Calculated properties

- full-Heusler VMn₂Si: MACE-MPA-0 (machine-learned potential) volume 11.5 Å³/atom
- cubic calcium difluoride, (001)-plane biaxial strain: -3%: HSE06@PBE calculated band gap 9.58 eV; vs experiment: unstrained CaF2 (Fm-3m): band gap = 12.1 eV
- bismuth(III) chloride (BiCl₃) in Pm-3m, (001)-plane biaxial strain: -2%: PBEsol volume 37.3 Å³/atom; vs experiment: unstrained BiCl3 (Pna21): volume = 27.58 Å³/atom (diffraction)
- ordered Cd₀.₂₅Zn₀.₇₅O in Cm, (001)-plane biaxial strain: +2.4%: PBEsol longest distance from Zn to its first shell of neighbours 2.031 Å, strain normal to the (001) plane -3.153 %